Calculated properties

At the MACE-MPA-0 (machine-learned potential) level, orthorhombic Ga$_{2}$NbSc (space group Pmmm) shows a B$_{0}$ of 114 GPa. At the PET-OMat-S (machine-learned potential) level, Hf3ZrN4 (space group Pm-3m) shows a B$_{0}$ of 252 GPa. At the LDA level, cubic PtS$_{2}$ (space group Pa$\bar{3}$) shows a B$_{0}$ of 161 GPa. According to PBEsol, hexagonal C$_{2}$HfSi (space group P6$_{3}$mc) has a B$_{0}$ of 172 GPa. At the LDA level, tetragonal As$_{2}$CdSn (space group P$\bar{4}$m2) shows a B$_{0}$ of 58 GPa. At the PBEsol level, monoclinic MgO$_{8}$SiTa$_{2}$ (space group P2) shows a B$_{0}$ of 206 GPa. At the PBEsol level, cubic CsKS (space group F$\bar{4}$3m) shows a B$_{0}$ of 17 GPa. According to EAM (force field), monoclinic Al$_{2}$CuTi$_{3}$ (space group P2/m) has a B$_{0}$ of 100 GPa. According to GFN1-xTB (tight binding), Ga2InPAs2 (space group I-4m2) has a B$_{0}$ of 63 GPa. According to PET-OMAD-S (machine-learned potential), orthorhombic GeSi$_{9}$W$_{5}$ (space group Imm2) has a B$_{0}$ of 212 GPa. According to r2SCAN+D3(BJ), trigonal Cu$_{2}$InLuO$_{4}$ (space group P$\bar{3}$m1) has a B$_{0}$ of 141 GPa. According to PBE, cubic Mg$_{2}$Pt (space group Fm$\bar{3}$m) has a B$_{0}$ of 70 GPa. According to PET-OMat-S (machine-learned potential), orthorhombic CoFeNiPd (space group Pmmm) has a B$_{0}$ of 179 GPa. At the PBEsol level, cubic BiCa$_{6}$N$_{2}$Sb (space group Fm$\bar{3}$m) shows a B$_{0}$ of 61 GPa. According to PBEsol, MnFe (space group Pm-3m) has a B$_{0}$ of 258 GPa. According to MACE-MPA-0 (machine-learned potential), orthorhombic Hf$_{2}$S$_{3}$Te (space group Ima2) has a B$_{0}$ of 36 GPa. According to PBEsol, FeSi-type GeRu has a B$_{0}$ of 198 GPa. According to PET-OMat-S (machine-learned potential), tetragonal CrGe$_{2}$LaMn (space group I$\bar{4}$m2) (remark: not the ground state) has a B$_{0}$ of 77 GPa. According to GFN1-xTB (tight binding), zinc-blende InP has a B$_{0}$ of 68 GPa. Experiment gives it a bulk modulus of 71 GPa (from measured elastic constants). According to SevenNet-0 (machine-learned potential), orthorhombic AsBrCaMg (space group Pmm2) has a B$_{0}$ of 31 GPa. According to GFN1-xTB (tight binding), trigonal MoPtS$_{4}$ (space group P$\bar{3}$m1) (remark: doubtful: it relaxed to a cell whose proportions differ from the given one's by over 8%) has a B$_{0}$ of 50 GPa. At the PET-OMat-S (machine-learned potential) level, trigonal AgCuRu (space group P3m1) shows a B$_{0}$ of 162 GPa. According to PET-MAD-S 1.6 (machine-learned potential), HfTiTaN3 (space group P3m1) has a B$_{0}$ of 239 GPa. According to PBEsol, Cu3As (space group Pm-3m) (remark: doubtful) has a B$_{0}$ of 142 GPa.